r2SCAN meta-GGA predicts that ilmenite-type ZnSiO$_3$ (+1% (10$\bar{1}$0) biaxial strain) has a cell volume per atom of 9 Å3/atom. In experiments on unstrained ZnSiO3 (C2/c), the volume is 11.05 Å³/atom (diffraction).
HSE06+D3(BJ) gives triclinic C$_{12}$H$_{10}$Cl$_2$HgN$_2$O$_4$ in P$\bar{1}$ (P = 1 GPa) (remark: doubtful) an electron effective mass of 3.46 m0.
B3PW91 gives rhombohedral RbSbSeTe in R3m a computed electronic band gap of 1.7 eV.
mBJ gives orthorhombic Au$_2$GeSe$_3$ in Cmc2$_1$ (-1.5% (100) biaxial strain) a computed E$_g$^dir of 1.443 eV.
DFT-LDA gives orthorhombic Sc-Ni-Al compound ScNiAl$_2$ in Cmcm an average DOS within approximately ±0.2 eV of the Fermi level of 0.447 states/eV per atom.
r2SCAN meta-GGA predicts that triclinic Zn$_2$Ag$_3$CuSi$_2$S$_8$ in P1 (-2% uniaxial deformation along [010]) has a directionally averaged hole effective mass (harmonic mean) of 0.867 m0, a strain energy of 1.678 meV per atom and a uniaxial tensile stress (negative in compression) of -1.286 GPa.
r2SCAN meta-GGA gives hexagonal V$_3$CrC$_2$N$_2$ in P$\bar{6}$m2 (remark: doubtful) a cell volume per atom of 9 Å3/atom.
HSE06 hybrid DFT gives Ni5GaP in P4/mmm (-1% biaxial strain in the (100) plane) a computed electronic band gap of 0.0 eV.
MACE-MPA-0 (machine-learned potential) predicts that hexagonal CuCaOS in P6$_3$mc has an E$_f$ of -1.6 eV atom⁻¹.
DFT (PBEsol) predicts that orthorhombic RuP$_4$ (ruthenium phosphide) in C222$_1$ has an electron effective mass of 0.33 m0.
rev-vdW-DF2 gives hexagonal HgP$_2$ (mercury phosphide) in P6$_3$/mmc an E$_f$ of 0.0 eV atom⁻¹.
HSE06+D3(BJ) predicts that InAlTeS2 in Cm has a computed electronic band gap of 1.1 eV.
vdW-DF2 predicts that Fe2RuNi2Cu in C2 (spins parallel) has an average DOS within approximately ±0.4 eV of the Fermi level of 1.238 states/eV per atom, a spin polarization near the Fermi level of -13.73 % and a maximum spin magnetic moment on a single atom of 2.861 μB.
HSE06 hybrid DFT gives tetragonal LiAlS$_2$ (lithium aluminum sulfide) in I$\bar{4}$2d an E$_f$ of -1.4 eV atom⁻¹.
PET-MAD-S 1.6 (machine-learned potential) gives orthorhombic MgCd$_2$Te$_3$ (magnesium cadmium telluride) in C222 (C222 configuration, 27% heteroatomic pairs) a cell volume per atom of 31 Å3/atom.
BEEF-vdW predicts that tetragonal Sc-Co-Pd compound Sc$_5$Co$_4$Pd in P4/mmm has a computed electronic band gap of 0.0 eV.